Computed values

| Compound | Symmetry | Case | Functional | Remark | Result | measured |
|---|---|---|---|---|---|---|
| Sn₂MgSe₃ | No. 12 | Immm site ordering | hybrid DFT (HSE06) | - | lattice parameter a 7.201 Å; b 12.47 Å; lattice parameter c 4.102 Å; density 5.468 g/cm3; mean NN distance 2.836 Å | - |
| Pb5SnSe6 | P-3m1 | +1% biaxial strain in the (11-20) plane | hybrid DFT (HSE06) | - | theoretical energy gap 0.52 eV | - |
| TlLiZnS2 | I-4m2 | - | DFT (PBEsol) | - | m_e* 0.28 m0 | - |
| MnNb₅ | No. 123 | - | RPA@r²SCAN | doubtful: the reference from which the result counts may be unsound | ΔH_f -0.02 eV/atom | - |
| Sn₃Pd₂Ni₆Sb | No. 25 | - | DFT (LDA) | - | theoretical energy gap 0.00 eV | - |
| ordered TaTe₁.₂₅S₀.₇₅ | No. 8 | - | r²SCAN+rVV10 | - | density 8.159 g/cm3; mean NN distance 2.589 Å; lattice parameter a 27.66 Å; b 3.538 Å; lattice parameter c 6.099 Å; ∠(a, c) of the conventional cell 96.04 ° | - |
| Rh5Co | P4/mmm | -3% uniaxial strain along [001], other dimensions held | DFT (PBEsol) | - | theoretical energy gap 0.00 eV | - |
| BScN₂ | No. 164 | - | HLE16 | - | directionally averaged hole effective mass (harmonic mean) 0.828 m0 | - |
| Li9BiSb2 | Immm | -0.75% biaxial strain in the (001) plane | DD-r²SCANH | doubtful: the step to a band edge, which was taken from another method's bands, may not hold here | theoretical energy gap 1.45 eV | - |
| Co₃FeTi₄ | No. 123 | - | SevenNet-0 (machine-learned potential) | - | ΔH_f -0.47 eV/atom | - |
| D024 Pt₃Ti | No. 194 | biaxially strained by +1% in the (101̄0) plane | PET-OMAD-S (machine-learned potential) | - | cell volume per atom 15.0 A^3/atom | unstrained Pt3Ti (P-3m1): volume = 14.61 Å³/atom (diffraction) |
| ZnTe | F-43m | +1.12% shear strain between [110] and [001] | GLLB-SC | - | directionally averaged hole effective mass (harmonic mean) 0.205 m0 | unstrained ZnTe (F-43m): hole mass = 0.65 m_e (298 K) |